DFT results

Within PBE, monoclinic TaW3Si8 (No. 12) (+2% axial strain in the [100] direction) is found to have an average volume per atom of 14.1 Å³/atom.

hexagonal ordered GaSe0.5S0.5 (No. 186) (under biaxial strain of -0.75% in the (0001) plane) was studied in revPBE+D3, where its average volume per atom equals 23.3 Å³/atom.

Measurements on unstrained NiSbS (P213) find a volume of 16.95 Å³/atom (diffraction). Within PBEsol, cubic NiSbS (No. 198) (under biaxial strain of +0.8% in the (001) plane) is found to have an average volume per atom of 16.9 Å³/atom.

Within PBE, HfCoGa5 (P4/mmm) is found to have an average volume per atom of 16.2 Å³/atom.

Within PBE, NbVZn6 (P4/mmm) (+1.5% biaxial strain in the (001) plane) is found to have an average volume per atom of 14.8 Å³/atom.

Within PET-OMAD-S (machine-learned potential), monoclinic GeSSe (No. 5) (I212121 ordering) is found to have an average volume per atom of 24.9 Å³/atom.

Within PBE+U, CdMnSi2O6 (C2/c) is found to have an average volume per atom of 13.0 Å³/atom.

orthorhombic SrNi2Nb2O9 (No. 41) was studied in PBE+U, where its average volume per atom equals 14.9 Å³/atom.

trigonal Ru2PtNi (No. 156) was studied in optB88-vdW, where its average volume per atom equals 13.8 Å³/atom.

Within PET-OMat-S (machine-learned potential), ZnMnTe2 (P-3m1) (remark: not the ground state) is found to have an average volume per atom of 24.4 Å³/atom.

monoclinic NbMo3As4 (No. 6) (under biaxial strain of -1% in the (001) plane) was studied in PBEsol, where its average volume per atom equals 16.1 Å³/atom.

In experiments on SnBr4 (P21/c), the volume is 38.96 Å³/atom (diffraction). cubic SnBr4 (No. 215) was studied in LDA, where its average volume per atom equals 31.8 Å³/atom.

orthorhombic ordered Sn0.5Si0.5O2 (No. 20) was studied in r²SCAN, where its average volume per atom equals 16.1 Å³/atom.

rhombohedral Ru2CoPdSi8 (No. 160) (under an applied pressure of 6 GPa) was studied in PET-OMAD-S (machine-learned potential), where its average volume per atom equals 13.9 Å³/atom.

hexagonal ordered W0.25Mo0.75Se2 (No. 187) (under biaxial strain of +0.5% in the (0001) plane) was studied in LDA, where its average volume per atom equals 19.5 Å³/atom.

In the lab, unstrained TaVO5 (Pnma) shows a volume of 16.19 Å³/atom (diffraction). monoclinic TaVO5 (No. 11) (+0.5% axial strain in the [100] direction) was studied in PET-OMat-S (machine-learned potential), where its average volume per atom equals 13.4 Å³/atom.

AlB3N3P (Pmm2) was studied in PBE+D3(BJ), where its average volume per atom equals 11.1 Å³/atom.

Within LDA, AlGaMgSe4 (R3m) is found to have an average volume per atom of 22.9 Å³/atom.

ScSnSe2I (I-4m2) (+2% uniaxial strain along [001]) was studied in PET-OMAD-S (machine-learned potential), where its average volume per atom equals 32.6 Å³/atom.

trigonal MgSiN2 (No. 156) was studied in PET-OMat-S (machine-learned potential), where its average volume per atom equals 11.1 Å³/atom.

Within MACE-MPA-0 (machine-learned potential), CoPt2NiSi4 (Pm) (-2% biaxial strain in the (010) plane) is found to have an average volume per atom of 13.4 Å³/atom.

orthorhombic InAl2P2As (No. 44) was studied in LDA, where its average volume per atom equals 22.2 Å³/atom.

monoclinic CeSnO4 (No. 15) was studied in SevenNet-0 (machine-learned potential), where its average volume per atom equals 13.4 Å³/atom.

rhombohedral ordered In0.25Ga0.75Sb (No. 160) (under an applied pressure of 8 GPa) was studied in PBE+D3(BJ), where its average volume per atom equals 26.8 Å³/atom.